Computed values

At the PBEsol level, Sc2InGa2N5 (R3m) (at 1.5 GPa) shows a calculated band gap of 0.78 eV.
According to r2SCAN+D3(BJ), Cs3Na6SbAs2O12 (I222, #23) (+4.5% shear deformation between [010] and [001]) has a calculated band gap of 3.50 eV.
According to HSE06, Au6In (R-3) has a calculated band gap of 0.00 eV.
At the r2SCAN level, cesium lead bromide (CsPbBr3) (P4/mbm, #127) (biaxially strained by -1.2% in the (001) plane) shows a calculated band gap of 2.14 eV.
According to N12-SX, Ca2ZnAsSb (Cmc21, #36) has a calculated band gap of 0.87 eV.
At the optPBE-vdW level, Hf2CoNiSi4 (Pm) (on the lattice of Ti2CoNiSi4) shows a calculated band gap of 0.00 eV.
Measurements on unstrained Nb3Si (Pm-3n) find a band gap of 0 eV (a metal, no gap). At the HSE06 level, A15 Nb3Si (biaxially strained by -0.75% in the (001) plane) shows a calculated band gap of 0.00 eV.
At the r2SCAN level, Sc2MnTiO6 (scandium manganese titanium oxide) (R3, #146) shows a calculated band gap of 1.87 eV.
According to HSE06, the Zr-Ag-Mg-Sn compound Zr2Ag2Mg3Sn (Fmmm, #69) has a calculated band gap of 0.00 eV.
According to mBEEF, C8H12S4 (P-1, #2) (at a pressure of 4.5 GPa) has a calculated band gap of 1.60 eV.
At the B3PW91 level, NaLiCoS2 (sodium lithium cobalt sulfide) (Cm, #8) shows a calculated band gap of 3.01 eV.
According to HSE06, the Ti-Cu-Al compound Ti3Cu2Al (P4/mmm, #123) has a calculated band gap of 0.00 eV.